DFT results

Crystal; Space group; measured; Method; Theoretical band gap [eV]
Sr3Hf2O7; Ccce; -; DFT-HSE06; 5.7
LaNi5Zn7; Imm2; -; DFT-r2SCAN; 0.0
LiTaWO6; R3; -; DFT-HSE06; 4.2
ScMoSi; Pnma; -; DFT-r2SCAN; 0.0
Pb2WO5; C2/m; band gap = 3.9 eV (powder, UV/Vis reflectance absorption edge); DFT-HSE06; 4.0
Ca2ScSbO6; P2_1/c; -; DD-RSH-CAM with spin-orbit coupling; 7.5
monoclinic SrNb2O6; -; band gap = 4.18 eV (powder, UV-vis diffuse reflectance absorption edge); DFT-HSE06; 4.5
K4Hf5O12; P-3m1; -; DFT-HSE06; 4.7